Simulation summary

AuCuAgNaS2 [P2/c, monoclinic] / r²SCAN / volume: 20 Å³ per atom
Y2Ge [R-3, rhombohedral] / r²SCAN / volume: 26 Å³ per atom
Sb2SiS5 [P-1, triclinic] / r²SCAN+rVV10 / volume: 26 Å³ per atom
Ba3Ni2O5 [Cmce] / r²SCAN+U / volume: 18 Å³ per atom
ZnAg2GeTe4 [I-42m, tetragonal] / r²SCAN+rVV10 / volume: 30 Å³ per atom
Zn5AgC3 [P3, trigonal] / r²SCAN / volume: 13 Å³ per atom
Bi3Be2 [P-3m1, trigonal], NM calculation / r²SCAN+rVV10 / volume: 25 Å³ per atom
GaAu3BaS4 [P-1, triclinic] / r²SCAN / volume: 26 Å³ per atom
PdMgY2O5 [P21/m, monoclinic] / r²SCAN / volume: 12 Å³ per atom
ZnSnWSe5 [C2] / r²SCAN+rVV10 / volume: 24 Å³ per atom
CoNiO3 [Fddd, orthorhombic] / r²SCAN+U / volume: 10 Å³ per atom
WZnSiN4 [P4122, tetragonal] / r²SCAN / volume: 10 Å³ per atom
MnOF [Pmmn] / r²SCAN+rVV10 / volume: 11 Å³ per atom
K2AsSe3 [C2/m] / r²SCAN+rVV10 / volume: 34 Å³ per atom
IrCr2Se5 [C2/c, monoclinic] / r²SCAN+rVV10 / volume: 19 Å³ per atom
Ba2V2Se5 [P-1] / r²SCAN / volume: 28 Å³ per atom
Sr2AlIrS5 [P-1] / r²SCAN / volume: 25 Å³ per atom
Cr3GeC [Cmcm, orthorhombic] / GGA-PBEsol / volume: 11 Å³ per atom
Re2Mo2ScC4 [P-3m1, trigonal] / r²SCAN / volume: 11 Å³ per atom
Ir4MnCr [Pmmn, orthorhombic] / GGA-PBEsol / volume: 13 Å³ per atom
MoTaHfSe6 [P-1, triclinic] / r²SCAN+rVV10 / volume: 23 Å³ per atom
Ni2Co3Fe5 [P2/m, monoclinic] / r²SCAN / volume: 11 Å³ per atom
TaGaCoS5 [P-3m1, trigonal] / r²SCAN+rVV10 / volume: 18 Å³ per atom
Be15Rh32Si17 [Im-3m, cubic] / r²SCAN / volume: 12 Å³ per atom
Sc15Si20Bi6 [P-62m, hexagonal], NM calculation / r²SCAN+rVV10 / volume: 20 Å³ per atom
SrRhAl [Imma] / r²SCAN / volume: 20 Å³ per atom
BaLaYHfO6 [P21] / r²SCAN / volume: 15 Å³ per atom
W3N5 [Cmcm, orthorhombic] / r²SCAN / volume: 9 Å³ per atom
MgK2H4 [I4/mmm, tetragonal] / r²SCAN / volume: 16 Å³ per atom [experiment: volume 15.82 Å³/atom (diffraction)]
NiIn2GeO6 [P1] / r²SCAN+U / volume: 11 Å³ per atom
RbCs2I2 [Cmcm, orthorhombic] / rev-vdW-DF2 / volume: 54 Å³ per atom
BaIrO4 [P-1] / r²SCAN / volume: 16 Å³ per atom